DFT results

Cu3SbSe4 (I-42m) by HSE → volume 22.9 Å³ per atom; vs experiment: volume 22.59 Å³/atom (diffraction)
I2Pb2Te (P-3m1, no. 164), carriers: electrons by a thermal average over PBEsol's bands (fitted to HSE06's, with spin-orbit coupling) → electrons' conductivity mass on HSE06's bands 0.212 mₑ
FO2V (Cc, no. 9) by r2SCAN+rVV10 → bulk modulus 40 GPa, shear modulus 50 GPa, Young's modulus 106 GPa
Na2Ni3S4 (Fmmm, no. 69) by r²SCAN → density 3.58 g/cm³, cohesive energy 3.85 eV/atom
I4PbSn (C2/m, no. 12) by a calculation of effective masses (r2SCAN on HSE06+D3's structure, without spin-orbit coupling) → hole mass in the lightest direction 0.64 mₑ, hole mass in the heaviest direction 1.17 mₑ, holes' distance to the next band at their edge 1.29 eV, electrons' least distance to the next band, among the states near their edge 0.34 eV, holes' least distance to the next band, among the states near their edge 0.52 eV, distance from the electrons' edge to the other spin's 0.00 eV
BeF3Na (C2/c, no. 15) by r2SCAN+rVV10 → lowest optical vibration at Γ 71 cm⁻¹, highest vibration at Γ, with the longitudinal shift 1062 cm⁻¹
BiScO4 (P2/c) by HSE → computed band gap 2.58 eV
BaCaHN (R3m, no. 160) by PBE0 → formation energy -0.63 eV per atom
ILa (R-3m, no. 166) by r2SCAN+rVV10 → volume 33.2 Å³ per atom; vs experiment: ILa (P63/mmc): volume 32.46 Å³/atom (diffraction)
Cs6O6W (R-3, no. 148) by HSE → computed band gap 3.32 eV
InLuNi2 (Fm-3m, no. 225) by a learned potential, quasi-harmonic to first order, on a structure that the potential relaxed and DFT didn't → mean linear thermal expansion at 300 K by a learned potential 13.6 10⁻⁶/K, mean linear thermal expansion from 300 to 1000 K by a learned potential 14.0 10⁻⁶/K, mean Grüneisen parameter at 300 K by a learned potential 1.92, thermal pressure coefficient at 300 K by a learned potential 4.76 MPa/K, thermal expansion along a at 300 K by a learned potential 13.6 10⁻⁶/K, thermal expansion along b at 300 K by a learned potential 13.6 10⁻⁶/K
F6Li2Si (P312, no. 149) by r²SCAN → electronic permittivity 1.92, lowest optical vibration 157 cm⁻¹, highest vibration at Γ, with the longitudinal shift 846 cm⁻¹, polar coupling factor 1/ε∞ − 1/ε0 0.375
Cs2B12Br12 (R-3) by r2SCAN+rVV10 → magnetic moment 0.00 μB per atom
I2InLi3Te2 (R-3m, no. 166) by derived from perturbation theory for the dielectric response (r2SCAN) → largest principal refractive index 2.72, mean Born charge of In 3.47 e
NaPdAg6 (Fm-3m) by r²SCAN → volume 17.3 Å³ per atom
Au2CaPd4Y (P4/mmm, no. 123), wavelength: 633, thickness: 10 by r2SCAN, for the best-conducting or the mean polarisation → energy of the lowest plasmon for the best-conducting or the mean polarisation 8.78 eV
Ca2CdPt2 (Immm, no. 71) by r²SCAN → volume 22.3 Å³ per atom
Cl2I4W (P-1, no. 2) by r2SCAN+rVV10 → density 5.55 g/cm³, cohesive energy 2.84 eV/atom
NaP2RbSn2 (P-6m2, no. 187), gap: HSE06, wavelength: 589, thickness: 500 by r²SCAN → computed Kane energy of the transition across the least direct gap 2.20 eV
CdNaP (P6_3/mmc, no. 194) by r²SCAN → density 4.07 g/cm³
Ag2K2Se4Sn (C222, no. 21) by r2SCAN+rVV10 → volume 27.3 Å³ per atom; vs experiment: Ag2K2Se4Sn (P2/c): volume 27.74 Å³/atom (diffraction)
AlMoO6Sc (Pbcn, no. 60) by r2SCAN+U → density 4.66 g/cm³, energy above competing phases 70 meV/atom
Br2La2Sn (R-3m, no. 166) by rev-vdW-DF2 → formation energy -1.46 eV per atom
CaCdGe2O6 (R3, no. 146) by HSE → volume 11.4 Å³ per atom
Li2TeO4 (Cmmm) by r²SCAN → volume 11.2 Å³ per atom; vs experiment: Li2TeO4 (P4122): volume 10.82 Å³/atom (diffraction)
K8Li5Be7AlF30 (Pmm2) by r2SCAN+rVV10 → static dielectric constant 3.6
CrB-type GeY by r²SCAN → volume 22.7 Å³ per atom
Al4LuNi (Cmcm, no. 63) by r²SCAN → volume 16.5 Å³ per atom
AlAsBe4Se4 (R3m, no. 160) by r2SCAN+rVV10 → formation energy -0.82 eV per atom
BrHgLuSe (Cmcm, no. 63) by r2SCAN+D4 → volume 31.3 Å³ per atom
Hg2NbS2 (Cmc2_1, no. 36) by r2SCAN+rVV10 → volume 22.1 Å³ per atom
Bi2OS2 (P4/nmm, no. 129) by evGW0 → computed band gap 1.27 eV; vs experiment: band gap 0.99 eV (tetragonal layered, CeOBiS2 type, powder, diffuse reflectance)